Computed values

formula, symmetry, case, theory, remark, result, measured
TaSbO5, Pm, -, revTPSS, -, electron effective mass 0.47 mₑ, -
Ag3Mg, "P63/mmc, #194", at the lattice parameters of MgCd3, PBE, -, lowest optical phonon frequency at Γ (imaginary shown as negative) 43.48 1/cm, -
ScBN2, "Cm, #8", +1% biaxial strain parallel to (001), PBE, -, electron effective mass 0.88 mₑ, -
SiGe2, "Pnnm, #58", -, PET-OMAD-S (machine-learned potential), doubtful: it relaxed to a cell whose proportions differ from the given one's by over 8%, lowest optical phonon frequency at Γ (imaginary shown as negative) -64.26 1/cm, -
Co2Mo2TiSi3, "Cmcm, #63", P = 2 GPa, PBE, -, V/N 13 Å³ per atom, -
VW3, Cmmm, "+2.4% biaxial strain in the (010) plane, other dimensions held", r²SCAN+SOC, -, density of states N(E) averaged over approximately E_F ± 0.2 eV 0.490 states/eV per atom; average electron speed at the Fermi level 5.150 10⁵ m/s; energy relative to the unstrained structure 33.12 meV atom⁻¹; average in-plane stress (tensile positive) 13.72 GPa, -
La2FeCoSi2, P-4m2, "-2.25% biaxial strain in the (001) plane, other dimensions held", PBEsol, -, energy relative to the unstrained structure 14.94 meV atom⁻¹; average in-plane stress (tensile positive) -5.738 GPa, -
NiRuSi2, "P21, #4", +1.6% biaxial strain parallel to (100), PBE, -, V/N 13 Å³ per atom, -
ReO3-type tungsten trioxide, -, -1% biaxial strain parallel to (001), PET-OMAD-S (machine-learned potential), -, energy relative to the unstrained structure 5.798 meV atom⁻¹; average in-plane stress (tensile positive) -6.932 GPa, -
SnCuO2, "P4mm, #99", P = 2 GPa, rev-vdW-DF2, -, density of states N(E) averaged over approximately E_F ± 0.2 eV 0.443 states/eV per atom; average electron speed at the Fermi level 3.434 10⁵ m/s, -
Y2O2Se, I4/mmm, -, WC, -, calculated band gap E_g 2.1 eV, -
ordered In0.5Al0.5P, "P-4m2, #115", +0.8% biaxial strain parallel to (001), PW91, -, calculated band gap E_g 1.6 eV, "In0.5Al0.5P (alloy, F-43m): smallest direct gap 2.69 eV (film, 5 K)"
Cu7Mo3Ti3, "R3m, #160", -, EAM (force field), -, lowest optical phonon frequency at Γ (imaginary shown as negative) 74.88 1/cm, -
SrLa2P2Cl2, Cc, -, PBEsol, -, smallest first-neighbour distance of chlorine 2.893 Å; maximum distance from Cl to its first-shell neighbors 3.795 Å, -
LiBiO2, R-3m, -, PBE, doubtful: the cell is unstable against strain in DFT, elastic constant C11 140.8 GPa; elastic constant C12 69.51 GPa; elastic constant C13 34.30 GPa; elastic constant C33 95.72 GPa; elastic constant C44 15.87 GPa, -
GeZrN2, "R-3m, #166", -, PBE0, -, calculated direct band gap 2.465 eV, -
Cu2NiSn, Pm, -, PBEsol, -, a-axis length 4.674 Å; lattice parameter b 4.271 Å; cell length c 5.324 Å; crystallographic density D_x 9.515 g/cm^3; mean distance to the closest neighbouring atom 2.578 Å; β (conventional cell) 90.52 deg, -
AlIn2Sb3, "P3m1, #156", -, r²SCAN, -, calculated direct band gap 0.592 eV, -
BeCl2 (beryllium chloride), "Fm-3m, #225", -, PBE+D3(BJ), -, crystallographic density D_x 2.547 g/cm^3; mean distance to the closest neighbouring atom 2.567 Å; a-axis length 5.929 Å; shortest Be–X distance (X any atom) 2.567 Å, "BeCl2 (orthorhombic, Ibam): density 1.9 g/cm³ (298 K)"
ordered Mg0.2Cd0.8Ag, "P4/mmm, #123", -3% biaxial strain parallel to (110), r²SCAN, -, V/N 18 Å³ per atom, -
BN (boron nitride), "P63/mmc, #194", -1% biaxial strain parallel to (0001), rVV10, -, electron effective mass 0.55 mₑ, -
Ti2ZnMgO6, "R3, #146", +1% biaxial strain parallel to (0001), rigid-ion Morse (force field), -, V/N 11 Å³ per atom, -
MoWZr2S8, "Pm, #6", +2% biaxial strain parallel to (001), PBE+D3(BJ), -, maximum distance from Zr to its first-shell neighbors 2.623 Å; lattice strain Δd/d_0 of the (001) planes -1.025 %, -
SnSi3Ge4, Amm2, "+2.4% biaxial strain in the (010) plane, other dimensions held", MACE-MPA-0 (machine-learned potential), -, energy relative to the unstrained structure 11.66 meV atom⁻¹; average in-plane stress (tensile positive) 3.107 GPa, -
VTaZrSi6, "P2, #3", -, r²SCAN, -, V/N 15 Å³ per atom, -
Li8PbO6, R-3, "+1.6% uniaxial strain along [0001], other dimensions held", PBE0@PBE, -, calculated direct band gap 4.804 eV, -
AlAgCoAs, "Pm, #6", -, PET-OMat-S (machine-learned potential), -, bulk elastic modulus 99 GPa, -
ReTiGe, "P-62m, #189", uniaxially strained by -1% along [11-20], SevenNet-0 (machine-learned potential), -, V/N 15 Å³ per atom, -
ZnSbBiO, "P4/nmm, #129", P = 3 GPa, r²SCAN, -, calculated band gap E_g 0.0 eV, -
Sn2ScKO6, "Amm2, #38", -, PW91, -, electron effective mass 0.22 mₑ, -
Sn2ZnCdO6, "R3, #146", "under biaxial strain of +1.5% in the (10-10) plane, other dimensions fixed", PBE0@PBE, -, calculated band gap E_g 3.6 eV, -
TaRuBa2O6, "P4/mmm, #123", -, PBEsol, -, "crystallographic density D_x 8.275 g/cm^3; mean distance to the closest neighbouring atom 2.144 Å; a-axis length 4.041 Å; cell length c 8.019 Å; ⟨d_NN⟩ (Ru site, 6-fold coordination) 2.031 Å", -